{"formula": "tetragonal MgLu2S4", "sg": "I41/amd", "case": "Ag substitutional on Mg (AgMg), 1 in 4", "xc": "SevenNet-l3i5 (machine-learned potential)", "ΔE_sub [eV]": 2.85}
{"formula": "HfZr2S2Se4", "sg": "P3m1", "case": "As substituting for Se (site 3 of 4), 1 in 16", "xc": "PBE+D3(BJ)", "unit-cell parameter a [Å]": 3.692, "unit-cell edge length c [Å]": 17.61, "average distance from the dopant site to its 3 nearest neighbors [Å]": 2.675, "per-atom volume change ΔV/V0 [%]": -1.553}
{"formula": "beta-tin (001)", "sg": "I41/amd", "case": "11.3 Å film", "xc": "DFT-PBE", "electronic DOS in a window of about ±0.4 eV centered on the Fermi energy [states/eV per atom]": 0.531}
{"formula": "hexagonal Ca4Sb2Se", "sg": "P-6m2", "case": "Sn substitutional on Sb (SnSb), 12.5% Sn", "xc": "HSE06@PBE", "calculated highest occupied to lowest unoccupied eigenvalue gap [eV]": 0.757, "net magnetic moment of the simulation cell (spin only) [μB]": 1, "maximum local spin moment [μB]": 0.043}
{"formula": "trigonal MgZnSe2", "sg": "P3m1", "xc": "DFT-PBE", "V/N [Å3/atom]": 25.3}
{"formula": "MnBi2Se2Te2", "sg": "R3m", "case": "sheet, 1 layer", "xc": "DFT (LDA)", "calculated bandgap [eV]": 0.69}
{"formula": "rhombohedral Ga5AsSb4", "sg": "R3m", "xc": "DFT-PBE", "remark": "doubtful", "electronic DOS in a window of about ±0.4 eV centered on the Fermi energy [states/eV per atom]": 0.034}
{"formula": "MgCdSe2", "sg": "R3m", "case": "neutral Se vacancy (next to 3 Cd and 1 Mg), 28-atom cell", "xc": "DFT-PBE", "calculated largest energy gap near the Fermi level [eV]": 1.653, "calculated highest occupied to lowest unoccupied eigenvalue gap [eV]": 1.653}
{"formula": "monoclinic Hg7SeSTe5", "sg": "Cm", "xc": "SCAN", "remark": "doubtful: it includes the strain energy of another functional's geometry", "E_mix (ref. Hg7S2Te5 and Hg7Se2Te5, both Cm) [meV atom⁻¹]": -0.033}
{"formula": "monoclinic Cd3HgS2Se2", "sg": "Cm", "xc": "HSE06@PBE", "calculated lowest direct band-gap energy E_dir [eV]": 1.079}
{"formula": "rhombohedral Ta3NbC3", "sg": "R3m", "xc": "DFT-PBEsol", "ΔHf [eV/atom]": -0.62}
{"formula": "NaTiWO4", "sg": "P3m1", "case": "sheet, 2 layers", "xc": "hybrid DFT (HSE06)", "remark": "doubtful: this k-mesh is coarse for a metal", "WF [eV]": 7.01}
{"formula": "alpha-stannous oxide", "case": "2D sheet, 4 layers", "xc": "PBE+D3(BJ)", "energy of cleavage [J m-2]": 0.58}
{"formula": "orthorhombic SbP (antimony phosphide)", "sg": "Aem2", "xc": "DFT (LDA)", "remark": "doubtful", "electronic DOS in a window of about ±0.2 eV centered on the Fermi energy [states/eV per atom]": 0.105}
{"formula": "orthorhombic InGaN2", "sg": "Pmn21", "xc": "DFT-PBE", "ΔHf [eV/atom]": -0.11}
{"formula": "monoclinic Cs3LaLu2S6", "sg": "C2/m", "xc": "DFT-PBEsol", "vt (polycrystal) [km/s]": 2.217, "Debye temperature from elastic constants [K]": 240.6}
{"formula": "monoclinic HfZrO4 (HZO)", "sg": "P21", "case": "(100) surface, 10.1 Å film", "xc": "DFT-PBEsol", "electron affinity [eV]": 3.72}
{"formula": "monoclinic TlBiF4", "sg": "P21", "case": "neutral missing F atom (VF) (site 2 of 4), 24-atom cell", "xc": "DFT-PBE", "average outward displacement of the defect's nearest neighbors [Å]": -0.123, "maximum host-atom displacement [Å]": 0.492}
{"formula": "tetragonal AgBiCr2O8", "sg": "I-4", "xc": "DFT-PBE", "V/N [Å3/atom]": 13.0, "measured": "volume = 12.94 Å³/atom (diffraction)"}
{"formula": "monoclinic Ta2PdS6", "sg": "C2/m", "xc": "PBE+D3(BJ)", "V/N [Å3/atom]": 18.7, "measured": "volume = 19.25 Å³/atom (diffraction)"}
{"formula": "rhombohedral HfTaC2 (11-20)", "sg": "R-3m", "case": "6.4 Å film", "xc": "DFT-PBE", "remark": "doubtful: it includes the strain energy of another functional's geometry", "surface energy per unit area [J m-2]": 3.57}
{"formula": "orthorhombic ZrAs2 (zirconium diarsenide)", "sg": "Pnma", "case": "(001) surface, 13.5 Å film", "xc": "DFT-PBEsol", "remark": "doubtful", "electronic DOS in a window of about ±0.2 eV centered on the Fermi energy [states/eV per atom]": 0.109}
{"formula": "half-Heusler LuNiSb (110)", "sg": "F-43m", "case": "6.6 Å film", "xc": "DFT (r2SCAN)", "remark": "doubtful: it includes the strain energy of another functional's geometry", "surface energy per unit area [J m-2]": 1.46}
{"formula": "tetragonal TaNb3CN3", "sg": "P4mm", "xc": "DFT (r2SCAN)", "electronic DOS in a window of about ±0.4 eV centered on the Fermi energy [states/eV per atom]": 0.401}